Computed values

DFT (r2SCAN) run on monoclinic SrCaO4 (No. 5) finished: density = 3.83 g/cm³, energy above competing phases = 13 meV/atom, cohesive energy = 4.64 eV/atom
DFT (r2SCAN) run on Ti5Se4 (I4/m), (120) surface finished: surface energy = 0.63 J/m2
r²SCAN+rVV10 run on tetragonal Al2Zn2Ca (No. 139), (100) surface plane finished: surface energy = 1.31 J/m2
r²SCAN+rVV10 run on orthorhombic ZnCd2Te2Se (No. 36), N in an interstitial position finished: binding energy of one added N atom = -3.12 eV, volume that one added N atom takes up = 11.9 Å³, change of the cell's net moment with one N atom added = 1 μB
HSE06 with spin-orbit coupling run on GaAl4Sb5 (Imm2) finished: calculated band gap = 1.38 eV; vs experiment: Al0.8Ga0.2Sb (alloy, F-43m): band gap = 1.49 eV (300 K, cast ingot, p-type 8.6e17 to 2.8e18 cm-3, optical)
DFT (r2SCAN) run on tetragonal TlBe2Hf2 (No. 127), (210) surface plane finished: work function = 4.56 eV
DFT (r2SCAN) run on tetragonal Ni2Sc3 (No. 127), (201) surface plane, no spin finished: surface energy = 1.30 J/m2
r²SCAN+rVV10 run on tetragonal PdMoTi2 (No. 123) finished: energy of formation = -0.43 eV/atom
DFT (r2SCAN) run on vysotskite (PdS) (No. 84), (121) surface plane finished: ionization energy = 5.78 eV
r²SCAN+rVV10 run on rhombohedral Ga31WSb8As24 (No. 160) finished: volume = 24.0 Å³/atom
r²SCAN+rVV10 run on monoclinic IrZnB4C16N16 (No. 12) finished: shear modulus = 9 GPa, Young's modulus = 23 GPa
DFT (r2SCAN) run on CaPtCd (Pnma), neutral Ca vacancy finished: change of the net moment by a vacancy = 0.00 μB
r²SCAN+U run on triclinic ScCu8Ba15O24 (No. 1) finished: density = 6.11 g/cm³, energy above competing phases = 43 meV/atom
r²SCAN+rVV10 run on tetragonal ZrCu2Rb2S4 (No. 132) finished: density = 4.01 g/cm³, energy above competing phases = 56 meV/atom, cohesive energy = 4.38 eV/atom
hybrid DFT (HSE06) run on triclinic Be8GeSi7As4P12 (No. 1) finished: calculated band gap with spin-orbit coupling = 1.61 eV, density = 3.05 g/cm³, energy above competing phases = 11 meV/atom
DFT (r2SCAN) run on Pt2MnSi (Cmcm), (110) surface finished: work function = 4.01 eV
DFT (r2SCAN) run on trigonal Ta4Sr5O15 (No. 164) finished: depth of the self-trapped electron's level = 0.98 eV, electron self-trapping energy = 0.33 eV, depth of the level of an electron self-trapped on Ta = 0.98 eV
r²SCAN+U run on triclinic MoZnO4 (No. 2) finished: bulk modulus = 73 GPa
DFT (r2SCAN) run on cubic MoWV2 (No. 216), (111) surface plane finished: surface energy = 3.22 J/m2
the study of a defect (r²SCAN, against HSE06's band edges) run on monoclinic MoY2O6, Se in an interstitial position finished: defect's formation energy in mid-gap, under the growth that favours it = 3.87 eV, interstitial's formation energy in mid-gap, from its element = 3.87 eV
BEEF-vdW run on hexagonal TlPdTb (No. 189) finished: density = 11.20 g/cm³, states at Fermi level = 0.90 per eV per atom
r²SCAN+rVV10 run on AlScO3 perovskite finished: calculated band gap = 5.19 eV
DFT (r2SCAN) run on orthorhombic Al3GaFe4 (No. 47) finished: energy of formation = -0.22 eV/atom
hybrid DFT (HSE06) run on orthorhombic SnZnLi2S4 (No. 31) finished: calculated band gap = 3.02 eV; vs experiment: SnZnLi2S4 (Pc): band gap = 2.87 eV (powder, diffuse reflectance)